Calculated properties

SnSi5 in P3m1 by LDA (remark: doubtful: the gap is so narrow that the bands may be crossed or inverted) → theoretical smallest direct gap 0.563 eV
Pb2Cs2Br3Cl3 in No. 166, +2% (0001) biaxial strain by rev-vdW-DF2 → theoretical smallest direct gap 1.810 eV; vs experimental value: unstrained CsPbBr1.5Cl1.5 (alloy, Pnma): band gap 2.6 eV (diffuse reflectance)
NbYLi4O6 in No. 5 by LDA → theoretical smallest direct gap 3.465 eV
ordered W0.75Mo0.25O3 in No. 75, -1% (100) biaxial strain by PBE0@PBE → theoretical smallest direct gap 3.032 eV
ordered WS1.5Se0.5 in No. 8, pressure: 1 GPa by GLLB-SC → theoretical smallest direct gap 1.862 eV
t-HfO2 by HSE06 → theoretical smallest direct gap 6.416 eV; vs experimental value: HfO2 (monoclinic, P21/c): smallest direct gap 5.61 eV (powder, 300 K, diffuse reflectance)
ordered Si0.25Ge0.75C in No. 215, +3% (111) biaxial strain by GW (G0W0 from PBE) → theoretical smallest direct gap 2.167 eV
GeSiN2O in No. 8, under uniaxial strain of -2% in the [100] direction by PBE → theoretical smallest direct gap 3.451 eV
ordered Ge0.0625Si0.9375 in No. 38 by PBE0@PBE → theoretical smallest direct gap 1.880 eV
Al2PAs in P3m1 by GW (G0W0 from LDA) → theoretical smallest direct gap 2.324 eV
SnCa2O4 in No. 55 by HSE06@PBE → theoretical smallest direct gap 4.324 eV; vs experimental value: band gap 5.05 eV
AlGaAsSb in No. 156, in the GaAlPSb lattice by HSE06@PBE → theoretical smallest direct gap 1.146 eV
ZnCd3MgTe5 in No. 8, +1% (001) biaxial strain by r2SCAN → theoretical smallest direct gap 1.525 eV
SnO, sheet by PBE → theoretical smallest direct gap 2.991 eV
ordered Hf0.5Ti0.5O2 in No. 119, (001) biaxial strain, ε∥ = +2.4%, ε⊥ = 0 by r2SCAN → theoretical smallest direct gap 2.748 eV
AlInO3 in No. 160, under uniaxial strain of +0.8% in the [0001] direction by LDA → theoretical smallest direct gap 2.532 eV
HfSiC2 in No. 186, -2.25% (0001) biaxial strain by PBE → theoretical smallest direct gap 0.718 eV
Ti2SrBaO6 in No. 225, [001]–[110] shear strain: +2.25% by HSE03 → theoretical smallest direct gap 2.840 eV; vs experimental value: Ti2SrBaO6 (alloy, Pm-3m): smallest direct gap 3.96 eV (film, optical transmittance)
GaAlSe3 in Cm by HSE06@PBE → theoretical smallest direct gap 1.638 eV
SiZrO4 in No. 119 by LDA → theoretical smallest direct gap 3.395 eV
1T-HfSe2 by GW (G0W0 from PBE) → theoretical smallest direct gap 2.085 eV; vs experimental value: smallest direct gap 2.02 eV (1T, reflectivity)
Sb2SeTe2, two-dimensional structure by PBEsol → theoretical smallest direct gap 0.831 eV
TiSnPb2O6 in No. 123 by HSE06 → theoretical smallest direct gap 3.070 eV
BeSe in No. 216, in the BeS lattice by GW (G0W0 from PBE) → theoretical smallest direct gap 6.317 eV; vs experimental value: unstrained BeSe (zincblende, F-43m): smallest direct gap 5.5 eV (direct gap at zone centre)
InSc2YN4 in No. 166 by r2SCAN → theoretical smallest direct gap 1.969 eV
wurtzite GaSb in No. 186 by HSE06 → theoretical smallest direct gap 0.445 eV; vs experimental value: GaSb (P63mc): band gap 0.84 eV (nanostructure, monochromated valence EELS onset)
KLiS2 in P3m1 by HSE06 → theoretical smallest direct gap 2.497 eV
ordered Hf0.5Zr0.5Se2 in No. 12 by PBE (remark: doubtful: the gap is so narrow that the bands may be crossed or inverted) → theoretical smallest direct gap 0.119 eV
Zn3Hg3SeTe5 in No. 156 by HSE06 → theoretical smallest direct gap 0.527 eV
NaKGeF6 in No. 216, -1% (001) biaxial strain by HSE06@PBE → theoretical smallest direct gap 8.081 eV
chalcopyrite InLiTe2 by HSE06@PBE → theoretical smallest direct gap 2.141 eV; vs experimental value: band gap 1.46 eV (chalcopyrite)
rhombohedral AlF3, +3% (0001) biaxial strain by GW (G0W0 from PBEsol) → theoretical smallest direct gap 12.24 eV; vs experimental value: unstrained AlF3 (R-3c): band gap 11.0 eV (approximate value)